{"compound": "3R-CaSi2", "system": "(11-20) surface, 5.7 Å film", "method": "WC", "remark": "doubtful", "E_vac − EF [eV]": 2.67}
{"compound": "rhombohedral Li3InGa", "space_group": "R3m", "system": "(11-20) surface, 4.6 Å film", "method": "PBE", "E_vac − EF [eV]": 3.47}
{"compound": "orthorhombic ordered NiGe0.5Si0.5", "space_group": "Pmc2_1", "system": "(010) surface, 16.9 Å film", "method": "PBEsol", "E_vac − EF [eV]": 4.44}
{"compound": "monoclinic AgCu4Al5", "space_group": "Cm", "system": "(010) surface, 6.1 Å film", "method": "r²SCAN", "E_vac − EF [eV]": 4.72}
{"compound": "simple cubic Ge", "system": "(001) surface, 8.1 Å film", "method": "LDA", "E_vac − EF [eV]": 4.61, "observed": "Ge (diamond, Fd-3m): work function 4.7 eV ((001) face, UPS)"}
{"compound": "δ′-NbN", "space_group": "P63/mmc", "system": "(10-10) surface, 7.7 Å film", "method": "r²SCAN", "E_vac − EF [eV]": 3.64, "observed": "NbN (phase not stated): work function 3.92 eV"}
{"compound": "rhombohedral Ni2Cu3", "space_group": "R-3m", "system": "(10-11) surface, 4.4 Å film", "method": "PBE", "E_vac − EF [eV]": 4.75}
{"compound": "TiNiSi2", "system": "(100)-oriented film, about 8 Å thick (on the ordered crystal's own axes)", "method": "RPBE", "E_vac − EF [eV]": 4.20}
{"compound": "Pt2Ni3Cu", "system": "(001)-oriented film, about 12 Å thick ({101} on the underlying tetragonal axes)", "method": "LDA", "remark": "doubtful", "E_vac − EF [eV]": 5.79}
{"compound": "orthorhombic PdGe", "system": "(010) surface, 7.0 Å film", "method": "PBEsol", "E_vac − EF [eV]": 4.55}
{"compound": "cubic MoC", "space_group": "F-43m", "system": "(110) surface, 14.8 Å film", "method": "PBE", "E_vac − EF [eV]": 4.90, "observed": "MoC (phase not stated): work function 3.8 eV"}
{"compound": "hexagonal HfSi", "space_group": "P6_3/mmc", "system": "(10-10) surface, 6.5 Å film", "method": "PBEsol", "E_vac − EF [eV]": 4.54}